HSE06 run on iron diindium tetrasulfide (FeIn2S4) (I-4) finished: net magnetic moment = 0.57 μB/atom
GGA-PBEsol run on Mg3Y3ZnSi2 (P-62m) finished: density of states within about 0.2 eV of the Fermi level = 0.500 states/eV per atom, shear modulus (Hill average) = 54.46 GPa, Young's modulus (Hill average) = 130.6 GPa, elastic constant C11 = 132.7 GPa, elastic constant C12 = 29.47 GPa, elastic constant C13 = 51.71 GPa
r2SCAN+SOC run on Zn2MgBa (R3m), +1% uniaxial strain along [0001] finished: calculated band gap = 0.00 eV
r²SCAN run on Zn4CuIrBa2 (Amm2) finished: formation energy = -0.26 eV/atom
GW (G0W0@r2SCAN) run on Sb2Te3 (P-3m1), +3% uniaxial strain along [1-100] finished: calculated band gap = 0.49 eV; vs measured: unstrained Sb2Te3 (R-3m): band gap 0.3 eV (300 K)
PET-OMat-S+D3(BJ) (machine-learned potential) run on C12H10Cl2HgN2O4 (P-1) finished: volume = 11.3 Å³/atom; vs measured: volume 11.63 Å³/atom (298 K, diffraction)
HSE06 run on AgVHf (P4/nmm) finished: density of states within about 0.2 eV of the Fermi level = 0.737 states/eV per atom
SevenNet-l3i5 (machine-learned potential) run on Cd2Pb4Te5Se (C2/m), -1% biaxial strain in the (001) plane finished: energy relative to the unstrained cell = 1.086 meV/atom, mean in-plane stress, positive in tension = -0.543 GPa
r²SCAN run on Al2CoRh2FeMn2 (P-4m2) (remark: doubtful) finished: volume = 13.1 Å³/atom
mBJ run on Bi4Au3AgO8 (Imm2) (remark: doubtful) finished: hole mass (harmonic mean over directions) = 2.843 m_e
HSE06 run on YbKBr3 (Pm-3m), +1.5% biaxial strain in the (111) plane finished: lattice constant a = 5.668 Å, density = 4.124 g/cm³, mean distance to the nearest neighbour = 3.060 Å, shortest distance from Yb to its first shell of neighbours = 2.834 Å, longest distance from Yb to its first shell of neighbours = 2.834 Å, strain normal to the (111) plane = -1.628 %
rev-vdW-DF2 run on PbCuY (P63/mmc) finished: formation energy = -0.39 eV/atom
r²SCAN run on PdCuTi (P6/mmm), on the lattice of TiCuAu finished: mean distance to the nearest neighbour = 2.552 Å, mean distance from the Pd site to its 11 nearest neighbours = 2.789 Å
r²SCAN run on Pd2GeSi (Pmma) finished: density of states within about 0.2 eV of the Fermi level = 0.231 states/eV per atom
HSE06 run on Ga3Zn3Cu2 (R32) finished: calculated band gap = 0.00 eV
revTPSS run on TaSr6O8 (Fm-3m), -3% biaxial strain in the (001) plane finished: density of states within about 0.4 eV of the Fermi level = 0.310 states/eV per atom